Simulation summary

When HSbSr₂ [P4/mmm, tetragonal] is calculated with SevenNet-l3i5 (machine-learned potential), the formation energy is -0.86 eV atom⁻¹. When GaRe₃ [Cmcm, orthorhombic] is calculated with DFT (LDA), the DOS near EF (about ±0.2 eV) is 0.531 states/eV per atom. When BePb₂SrTi [P4/nmm, tetragonal] is calculated with PET-OMat-S (machine-learned potential), the formation energy is -0.02 eV atom⁻¹. When AlB3N3P [Pmm2] is calculated with HSE06@PBE, the calculated Eg (direct) is 2.365 eV. When anti-Ruddlesden-Popper OSb₂Sr₄ is calculated with PBE+D3(BJ), the electron effective mass is 0.21 mₑ. When C₆Co₆EuFe₆ [R-3m, rhombohedral] is calculated with PBE+U, the cell volume per atom is 9.7 Å^3/atom. We ran DFT-r2SCAN on Pb₃SSe₂ [C2/m, monoclinic] (+1.2% isotropic strain within the (001) plane) and found that its elastic strain energy is 1.866 meV/atom and its average in-plane normal stress (+ tensile, − compressive) is 0.881 GPa. We ran EAM (force field) on L12 Ni₃Pt [Pm-3m, cubic] and found that its cell volume per atom is 11.4 Å^3/atom. When CdO₂Sn [P4mm, tetragonal] (using the PbSnO₂ cell parameters) is calculated with HSE06@PBE (remark: doubtful: the step to a band edge, which was taken from another method's bands, may not hold here), the calculated E_gap is 1.13 eV. When AlAs₃Ga₂ [P3m1, trigonal] is calculated with DFT (LDA), the Hill shear modulus is 44.08 GPa, the modulus of elasticity (Hill average) is 110.6 GPa, the elastic modulus C11 is 142.0 GPa, the elastic modulus C12 is 45.92 GPa and the elastic modulus C13 is 37.00 GPa. We ran optB88-vdW on rock-salt InP [Fm-3m, cubic] and found that its elastic modulus C44 is 27.16 GPa. When GeN₄Si₂ [Pm, monoclinic] ([001] axis strained uniaxially by -3%) is calculated with DFT-PBE, the distance from silicon to the furthest atom in its first coordination sphere is 1.782 Å and the ⟨ε⊥⟩ is 0.837 %. We ran SCAN on Na₃NbO₈ [I-42m, tetragonal] (remark: doubtful) and found that its hole conductivity effective mass (directional harmonic mean) is 5.164 mₑ. We ran DFT-HSE06 on LaScO3 [P3m1] (at 3 GPa) and found that its calculated E_gap is 5.14 eV. In the lab, LaScO3 (Pnma) at ambient pressure shows a band gap of 6.0 eV (onset of optical conductivity). When α-H₂Mg is calculated with DFT-r2SCAN, the static k value is 9.3. We ran PET-OMat-S (machine-learned potential) on C₁₀HfSi₈Zr [Cm, monoclinic] and found that its Hill shear modulus is 108.2 GPa and its modulus of elasticity (Hill average) is 271.8 GPa. When MoS₄Zr [P-6m2, hexagonal] (-2.4% biaxial strain in (0001), no Poisson relaxation) is calculated with GFN1-xTB (tight binding) (remark: doubtful: it relaxed to a cell whose proportions differ from the given one's by over 8%; without LO-TO splitting), the top zone-centre optical mode is 383 1/cm. When B2 TiCo [Pm-3m] is calculated with EAM (force field) (remark: without LO-TO splitting), the top zone-centre optical mode is 269 1/cm. We ran PET-OMat-S (machine-learned potential) on C₃NTi₄ [Pm-3m, cubic] and found that its formation energy is -1.13 eV atom⁻¹. When As₅In₈P₃ [Pm, monoclinic] (Pm ordering, 46% unlike pairs) is calculated with DFT-r2SCAN, the mass density is 5.246 g/cc, the avg. NN distance rNN is 2.590 Å, the lattice constant a is 10.45 Å, the b is 4.265 Å, the c is 10.45 Å and the angle between the a and c axes of the conventional cell is 109.5 degrees. When KBiTe2 [R-3m] (+1.6% biaxial strain in the (0001) plane, other dimensions held) is calculated with HSE06@PBE, the calculated Eg (direct) is 1.686 eV. We ran DFT-PBEsol on O₂Ti [Pnma, orthorhombic] (+4.5% isotropic strain within the (010) plane) and found that its elastic strain energy is 40.18 meV/atom and its average in-plane normal stress (+ tensile, − compressive) is 8.430 GPa. When CdCu₄Se₈Si₂Zn [Pm, monoclinic] is calculated with DFT-PBEsol, the calculated E_gap is 0.42 eV. When O₆Sc₂SrZr [Pmc2₁, orthorhombic] is calculated with DFT-PBEsol, the electron effective mass is 1.44 mₑ. We ran PBE+U on MnNaO₂ [P-1, triclinic] (uniaxial ε_[001] = +1%, ε⊥ = 0) and found that its highest spin moment of any atom is 3.857 μ_B. Measurements on unstrained MnNaO2 (P-1) find an ordered moment of 2.92 μB (for Mn, neutron powder diffraction). We ran DFT-PBEsol on GeHfO₈Zr₂ [P-4m2, tetragonal] and found that its lattice constant a is 3.513 Å, its c is 10.51 Å, its mass density is 7.194 g/cc and its avg. NN distance rNN is 2.008 Å. When berlinite-type GaO₄P (-2.4% isotropic strain within the (0001) plane) is calculated with DFT-PBE, the strain component in the direction normal to (0001) is 1.192 %. When K₂NbO₆Ta [R3m, rhombohedral] (-1.5% isotropic strain within the (11-20) plane) is calculated with DFT-r2SCAN, the strain component in the direction normal to (11-20) is 1.037 %. We ran DFT-PBE on L10 NiFe [P4/mmm] (at 5 GPa) and found that its net magnetization is 1.55 Bohr magnetons per atom. In experiments on Fe0.5Ni0.5 (alloy, Fm-3m) at ambient pressure, the saturation moment per atom is 1.69 μB (experimental value quoted from Swartzendruber et al.). We ran DFT-PBEsol on Pb₄S₃Te [Cm, monoclinic] and found that its electron effective mass is 0.45 mₑ. When HfSe₈Sn₃ [I-42m, tetragonal] is calculated with MACE-MPA-0 (machine-learned potential) (remark: without LO-TO splitting), the top zone-centre optical mode is 185 1/cm. When BaO₉Ru₃Sr₂ [Cmmm, orthorhombic] (-1.5% isotropic strain within the (100) plane) is calculated with DFT-PBE, the lattice constant a is 5.709 Å, the b is 16.65 Å, the c is 3.943 Å, the mass density is 6.731 g/cc, the avg. NN distance rNN is 2.132 Å and the d_min(Sr–first shell) is 2.690 Å.